compound, symmetry, system, theory, remark, result, experiment
monoclinic Co3Pt4Ni2, C2/m, -, PBEsol, -, average DOS within approximately ±0.2 eV of the Fermi level 1.133 states/eV per atom; spin polarization near the Fermi level -56.73 %; G_Hill 112.3 GPa; polycrystalline Young's modulus (Hill) 293.3 GPa; maximum site-projected spin moment 1.905 μB; Hill-averaged Poisson ratio 0.306, -
hexagonal CaIrSn, P-62m, "(10-10) facet, 12.4 Å thick", MS0, doubtful, average DOS within approximately ±0.2 eV of the Fermi level 0.472 states/eV per atom, -
trigonal ordered CdSe0.125Te0.875, P3m1, "substitutional phosphorus on the selenium site, site fraction 1/4", HSE06, doubtful: it includes the strain energy of another functional's geometry, substitutional energy 2.53 eV, -
Al3B5N5P3, Cm, "neutral B interstitial, 32-atom cell", rVV10, doubtful, net spin magnetisation per cell 0.241 μB; maximum site-projected spin moment 0.059 μB, -
CdSbP, C2, "(100) surface, 6.6 Å film", HISS, -, E_vac − E_VBM 4.80 eV, -
trigonal In4GaAlSb6, P3m1, "neutral vacancy on the indium sublattice (site 1 of 4), supercell size: 36 atoms, reference: pure elements", HSE06, doubtful: it includes the strain energy of another functional's geometry, defect formation enthalpy ΔH_f 3.07 eV, -
orthorhombic Nb5Ge, Cmmm, "(010) facet, 6.8 Å thick", r²SCAN+SOC, -, E_vac − E_F 4.97 eV, -
hexagonal K2AgAuTe2, P-6m2, "(11-20) facet, 4.7 Å thick", r²SCAN+D4+SOC, doubtful: it includes the strain energy of another functional's geometry, γ_surf 0.36 J/m2, -
cubic Cr, Pm-3n, "substitutional niobium impurity (14-fold site), site fraction 1/32", PBEsol, -, substitutional energy 0.74 eV, -
YInO3, P63cm, "Pt substituting for In, 1 in 6", PBEsol+U, -, net spin magnetisation per cell 1 μB; maximum site-projected spin moment 0.489 μB, -
perovskite SrIrO3, Pnma, "(100) facet, 8.4 Å thick", HSE06, "doubtful: the cells may differ in a second way, such as a distortion that only some of them made, so their differences needn't come from the stated change", E_vac − E_F 4.92 eV, "SrIrO3 (orthorhombic perovskite, Pnma): work function 5.3 eV (film, XPS secondary electron cut-off)"
trigonal SrMg2As2, P-3m1, "(10-11) facet, 16.9 Å thick", LDA, -, EA 2.72 eV, -
orthorhombic BaSrCdPBi, Cmc21, -, HISS, -, calculated energy band gap 0.79 eV, -
tetragonal LaRhGeO, P4/nmm, "(100) facet, 6.2 Å thick", GAM, -, E_vac − E_F 3.34 eV, -
CdZn2SSe2, I-4m2, "(100) surface, 6.0 Å film", HSE06, -, EA 3.58 eV, -
AlGa2PAs2, C2/m, -, SevenNet-l3i5 (machine-learned potential), -, G_Hill 26.79 GPa; polycrystalline Young's modulus (Hill) 71.72 GPa; mixing enthalpy with respect to Immm Al3PAs2 and Immm Ga3PAs2 -7.373 meV per atom; Hill-averaged Poisson ratio 0.339; v_L (polycrystal) 4.588 km/s; shear sound speed (polycrystalline) 2.267 km/s, -